Ba2Sr2Ti2Te7Se (P1, triclinic), at 4 GPa by r2SCAN (remark: doubtful: it relaxed to a cell whose proportions differ from the given one's by over 8%; without LO-TO splitting) => highest phonon wavenumber at q = 0 (without LO–TO splitting) 355 1/cm
ZrPtSi2 (R-3m, rhombohedral) by r2SCAN (remark: without LO-TO splitting) => highest phonon wavenumber at q = 0 (without LO–TO splitting) 342 1/cm
KCa2TaO5 (Immm) by HSE06 (remark: without LO-TO splitting) => highest phonon wavenumber at q = 0 (without LO–TO splitting) 755 1/cm
NbP2 (C2/m, monoclinic), +1.2% uniaxial strain along [010] by r2SCAN (remark: without LO-TO splitting) => highest phonon wavenumber at q = 0 (without LO–TO splitting) 441 1/cm
BaSb2O6 (P4/mmm, tetragonal), +1% biaxial strain in the (001) plane by PET-OMAD-S (machine-learned potential) (remark: without LO-TO splitting) => highest phonon wavenumber at q = 0 (without LO–TO splitting) 854 1/cm
Ta2CrIr (P4/mmm) by HSEsol (remark: without LO-TO splitting) => highest phonon wavenumber at q = 0 (without LO–TO splitting) 302 1/cm
LaAuGa2 (R-3m, rhombohedral), +3% biaxial strain in the (0001) plane, other dimensions held by r2SCAN (remark: without LO-TO splitting) => highest phonon wavenumber at q = 0 (without LO–TO splitting) 156 1/cm
CoSbS4 (C2/m, monoclinic), on the lattice of CoAsS4 by r²SCAN+rVV10 (remark: without LO-TO splitting) => highest phonon wavenumber at q = 0 (without LO–TO splitting) 411 1/cm
Sc2In2AlN5 (R-3m, rhombohedral) by PET-OMAD-S (machine-learned potential) (remark: without LO-TO splitting) => highest phonon wavenumber at q = 0 (without LO–TO splitting) 648 1/cm
Hf2ZrSe4Te2 (P3m1), at 3 GPa by r²SCAN+rVV10 (remark: without LO-TO splitting) => highest phonon wavenumber at q = 0 (without LO–TO splitting) 260 1/cm
K2NiF4-type Ca2SiO4, +4.5% shear strain between [001] and [100] by PBEsol (remark: without LO-TO splitting) => highest phonon wavenumber at q = 0 (without LO–TO splitting) 737 1/cm
Pb2Sn2CdTe5 (P3m1, trigonal) by r2SCAN (remark: without LO-TO splitting) => highest phonon wavenumber at q = 0 (without LO–TO splitting) 162 1/cm
Bi2Ti4O11 (C2/m), +1% biaxial strain in the (001) plane by HSE06 (remark: without LO-TO splitting) => highest phonon wavenumber at q = 0 (without LO–TO splitting) 914 1/cm
TiGeSi2O8 (Immm, orthorhombic), +0.8% biaxial strain in the (001) plane by r2SCAN (remark: without LO-TO splitting) => highest phonon wavenumber at q = 0 (without LO–TO splitting) 899 1/cm
chalcopyrite AgInS2 (I-42d), +2% uniaxial strain along [100] by HSE06 (remark: without LO-TO splitting) => highest phonon wavenumber at q = 0 (without LO–TO splitting) 330 1/cm
CsAlH2 (Cmcm, orthorhombic) by PBEsol (remark: without LO-TO splitting) => highest phonon wavenumber at q = 0 (without LO–TO splitting) 1580 1/cm
TiHf2Nb3C3 (R3, rhombohedral) by MACE-MPA-0 (machine-learned potential) (remark: without LO-TO splitting) => highest phonon wavenumber at q = 0 (without LO–TO splitting) 562 1/cm
Ruddlesden-Popper Sr2TiO4, +1.5% biaxial strain in the (110) plane by r2SCAN (remark: without LO-TO splitting) => highest phonon wavenumber at q = 0 (without LO–TO splitting) 551 1/cm [observed: unstrained Sr2TiO4 (I4/mmm): highest zone-centre phonon = 578 cm⁻¹ (powder, Raman)]
Cd2PbSe2S2 (Fmm2) by PBEsol (remark: without LO-TO splitting) => highest phonon wavenumber at q = 0 (without LO–TO splitting) 285 1/cm
BaMnWO6 (P312, trigonal) by r2SCAN (remark: without LO-TO splitting) => highest phonon wavenumber at q = 0 (without LO–TO splitting) 801 1/cm
CaRe2O8 (P-3m1, trigonal) by LDA (remark: doubtful: it relaxed to a cell whose proportions differ from the given one's by over 8%; without LO-TO splitting) => highest phonon wavenumber at q = 0 (without LO–TO splitting) 1013 1/cm
Li5AgCu4 (Cmmm) by PBEsol (remark: without LO-TO splitting) => highest phonon wavenumber at q = 0 (without LO–TO splitting) 449 1/cm
In4AlP5 (I-4m2, tetragonal) by PET-OMat-S (machine-learned potential) (remark: without LO-TO splitting) => highest phonon wavenumber at q = 0 (without LO–TO splitting) 401 1/cm
YSbO2S (P3m1, trigonal) by MACE-MPA-0+D3(BJ) (machine-learned potential) (remark: without LO-TO splitting) => highest phonon wavenumber at q = 0 (without LO–TO splitting) 459 1/cm